Crystal & Space group & Case & expt. & Functional & Result \\
\hline
Ge$_2$SeS & No. 160 & - & Ge2SeS (alloy, Pnma): smallest direct gap = 1.38 eV (polarised absorption and photoreflectance), band gap = 1.28 eV (optical absorption) & HSE06 & calculated smallest direct band-gap energy E$_g$,dir 0.88 eV; calculated E$_g$ (with SOC) 0.60 eV; mass per unit volume 4.74 g/cc; energy above the convex hull of competing phases 117 meV per atom \\
ludwigite-type Ni$_2$GaO$_2$(BO$_3$) & - & - & - & HSE06 & calculated E$_g$ 4.68 eV \\
Ru3Si4 & I4122 & - & - & r²SCAN & mean atomic volume 14.6 A^3/atom \\
CsRu$_8$Si$_6$As$_2$ & No. 123 & - & - & r²SCAN & net spin moment 0.00 μB/atom \\
Ti2W3O13 & C2221 & - & - & r2SCAN+U & mean atomic volume 13.0 A^3/atom \\
Li$_2$MoO$_4$ & No. 148 & (3$\bar{1}$$\bar{2}$1) surface & - & r²SCAN & specific surface energy 0.49 J/m² \\
ZrTiN$_2$S & No. 186 & - & - & HSE06 & net spin moment 0.00 μB/atom \\
MnCo$_5$Pt$_4$ & No. 5 & - & - & r²SCAN & net spin moment 1.52 μB/atom \\
K$_3$VSe$_4$ & No. 62 & (001) surface, slab: large & - & the study of adsorption in HSE06+D4 (starting from r2SCAN+rVV10's structures) & HSE06-D4 E$_{ad}$ of H 0.00 eV \\
K2Pb2O3 & I213 & - & - & HSE06 & calculated smallest direct band-gap energy E$_g$,dir 2.39 eV \\
Bi$_3$AlO$_6$ & No. 1 & - & - & r2SCANh & net spin moment 0.00 μB/atom \\
In$_2$GaN$_3$ & No. 9 & - & - & r²SCAN & hydrogenic donor ionization energy E$_D$ 4.6 meV; effective Bohr radius of a hydrogenic donor 119.5 Å; static dielectric constant for point-charge screening 13.3 \\
RbCeSnSe$_4$ & No. 125 & - & - & r²SCAN & formation enthalpy -1.29 eV/atom \\
Li$_2$CaTiO$_4$ & No. 121 & - & - & r2SCAN+U & bulk modulus 85 GPa \\
Li3PtAg5Sn3 & P3m1 & - & - & r²SCAN & shear modulus G 22 GPa; E-modulus 59 GPa \\
Hf$_3$P$_2$N$_2$ & No. 166 & (10$\bar{1}$1) surface, slab: large & - & r²SCAN & r²SCAN adsorption energy of CO -0.86 eV \\